First-principles data

TaScSn₂O₆ (Fm3̄m, no. 225) (at 20 GPa) was studied in GGA-PBE, where its average volume per atom equals 12.3 A^3/atom.
Within GGA-PBEsol, niobium(V) oxide (Pmmn, no. 59) is found to have an enthalpy of formation of -2.70 eV atom⁻¹. When Nb2O5 (high-temperature form, P2/m) is measured, the formation enthalpy is -454 kcal/mol (298 K).
fcc cobalt was studied in r²SCAN, where its average volume per atom equals 10.8 A^3/atom. Experimentally, it has a volume of 11.13 Å³/atom (diffraction).
Within HSE, SnMgSe₂ (P4/mmm, no. 123) is found to have a computed E_gap of 0.00 eV.
Hf₂SSe₃ (P3̄m1, no. 164) (P3̄m1 ordered phase, 25% dissimilar pairs) was studied in PBE+D3(BJ), where its incompressibility equals 39 GPa.
Within GGA-PBE, PtRh (R3̄m, no. 166) is found to have a density of states within about 0.2 eV of the Fermi energy of 1.613 states/eV per atom and a Fermi-surface average of v_F of 4.467 10⁵ m/s.
Within DFT-LDA, In₄PAs₃ (I4̄2m, no. 121) is found to have a total-energy difference E − E(ordered P4̄m2) of -0.958 meV/atom.
Within GGA-PBE, HgCdSeTe (R3m, no. 160) (at 2 GPa) (remark: without LO-TO splitting) is found to have an ω_max(Γ) of 160 cm⁻¹.
Within r²SCAN, TiHfSr₂O₆ (Amm2, no. 38) (biaxial ε_∥ = +3%, (001) plane) is found to have a ΔE vs. the undeformed cell of 23.05 meV/atom and a half-trace of the in-plane stress tensor (compression negative) of 8.963 GPa.
Within PET-OMAD-S+D3(BJ) (machine-learned potential), Al2CaS4 (Fd-3m) is found to have a lowest optical phonon frequency at Γ (imaginary shown as negative) of 119.5 cm⁻¹.
Within TPSS, AgPdCs₂F₆ (Fm3̄m, no. 225) is found to have a density of states within about 0.2 eV of the Fermi energy of 0.422 states/eV per atom.
In₆Se₇ (P2₁/m, no. 11) was studied in HSE, where its computed smallest valence-to-conduction band gap at the same k-point equals 0.498 eV. Experiment gives it a smallest direct gap of 0.81 eV (20 K, microthermoreflectance).